DFT-PBEsol predicts that the lead tin magnesium telluride Pb3SnMgTe5 in #160 (uniaxial [11-20] strain of -3%, laterally clamped) has a calculated band-gap energy of 0.20 eV.
B3LYP gives Li2Pb2STeF2 in #99 a calculated band-gap energy of 2.04 eV.
DFT-r2SCAN predicts that the lead zirconium titanium oxide Pb3ZrTi2O9 in #6 (uniaxial [001] strain of +2.4%, laterally clamped) has a calculated band-gap energy of 2.57 eV.
GW (G0W0@HSE06) gives ordered GeSe0.25Te0.75 in #6 (uniaxial [100] strain of +1.6%) a calculated band-gap energy of 0.24 eV.
DFT-HSE06 gives In2NBi in #156 a calculated band-gap energy of 0.00 eV.
DFT-r2SCAN predicts that NbTaAl in P63/mmc has a calculated band-gap energy of 0.00 eV.
DFT-r2SCAN predicts that GePBr in #186 (3 GPa) (remark: doubtful: the gap is so narrow that the bands may be crossed or inverted) has a calculated band-gap energy of 0.06 eV.
HSE06+D3(BJ) gives Sn4S4SeTe3 in #156 (+2% equibiaxial strain in (0001)) a calculated band-gap energy of 0.00 eV.
Measurements on unstrained CsYHgSe3 (Cmcm) find a band gap of 2.54 eV (single crystal, (001) face, single-crystal optical absorption). rSCAN gives the cesium yttrium mercury selenide CsYHgSe3 in #63 (uniaxial [010] strain of -0.75%) a calculated band-gap energy of 1.84 eV.
DFT-HSE06 gives the barium lanthanum niobium oxide Ba2LaNbO6 in #12 (+4.5% shear deformation between [010] and [100]) a calculated band-gap energy of 4.64 eV.
DFT (LDA) gives Zr3Hf3GeSi2 in #189 (in the Hf3Ti3GeSi2 lattice) a calculated band-gap energy of 0.00 eV.
Experimentally, unstrained ScN (Fm-3m) has a band gap of 0.9 eV. DFT-r2SCAN predicts that rock-salt scandium nitride (-0.5% equibiaxial strain in (001)) has a calculated band-gap energy of 0.31 eV.
DFT-HSE06 gives ordered ScAs0.75P0.25 in #221 a calculated band-gap energy of 0.00 eV.
DFT-r2SCAN predicts that Cd6S2SeTe3 in #156 (-2.4% (10-10) biaxial strain, out-of-plane dimension fixed) has a calculated band-gap energy of 0.43 eV.
Experiment gives PtTe2 (1T monolayer, P-3m1) a band gap of 0.51 eV (monolayer, film, scanning tunneling spectroscopy). OFR2 predicts that PtTe2 in P-3m1 (-1% biaxial strain in the (0001) plane) has a calculated band-gap energy of 0.00 eV.
AM05 gives CuSb in P21/m (at 8 GPa) a calculated band-gap energy of 0.00 eV.
TASK predicts that Al3SiCP2N in #8 has a calculated band-gap energy of 0.73 eV.
DFT-PBEsol gives Pb2CuWO6 in Fm-3m a calculated band-gap energy of 0.00 eV.
HSEsol gives In3NAsSb in #8 a calculated band-gap energy of 0.00 eV.
HSE12s predicts that the iron germanide Fe13Ge3 in #221 (uniaxial [111] strain of +1.5%) has a calculated band-gap energy of 0.00 eV.
DFT-HSE06 predicts that weberite-type NbGd3O7 in #20 (+4.5% shear deformation between [010] and [100]) has a calculated band-gap energy of 4.15 eV.
HSE06+D3(BJ) gives C10H12N2 in #9 (1.5 GPa) a calculated band-gap energy of 3.72 eV.
DFT-r2SCAN gives Mg4P2BrCl in #82 a calculated band-gap energy of 2.34 eV.
DD-PBE0 gives ordered AlSb0.5P0.5 in #122 (2 GPa) a calculated band-gap energy of 1.22 eV.
DFT-PBEsol predicts that the Co-Pt-Fe compound CoPt3Fe12 in #123 has a calculated band-gap energy of 0.00 eV.
HSE06+D3 predicts that C6H6Al2F2O4 in #2 has a calculated band-gap energy of 4.53 eV.
GW (G0W0@HSE06) predicts that MgWN2 in P63/mmc has a calculated band-gap energy of 1.77 eV.
Experiment gives Si0.5Ge0.5 (alloy, amorphous) an optical gap of 1.45 eV (film, hydrogenated a-Si,Ge:H, about 50 at.% Ge, glow discharge, Tauc plot). GFN1-xTB (tight binding) gives zinc-blende Si0.5Ge0.5 in #216 a calculated band-gap energy of 0.34 eV.
Experiment gives unstrained Cr3Si (A15, Pm-3n) a band gap of 0 eV (metallic, no gap). DFT-PBEsol predicts that A15 trichromium silicide (+3% equibiaxial strain in (001)) has a calculated band-gap energy of 0.00 eV.
DFT-HSE06 gives Sn3Ba8GeP8 in #1 a calculated band-gap energy of 0.86 eV.
DFT-HSE06 gives Mg6TiO8 in Fm-3m a calculated band-gap energy of 5.55 eV.
Experimentally, unstrained CdAs2 (I4122) has a band gap of 1.0 eV (approximate value, crystalline). r²SCAN+D3(BJ) predicts that CdAs2 in I4122 (+1% biaxial strain in the (110) plane) has a calculated band-gap energy of 0.54 eV.